yaroshevskite (Cu9V4O18Cl2): theory against experiment

Volume
- calculated, r2SCAN+U: 13.43 Å³/atom
- calculated, r2SCAN: 13.36 Å³/atom
- expt.: 13.40 Å³/atom (diffraction)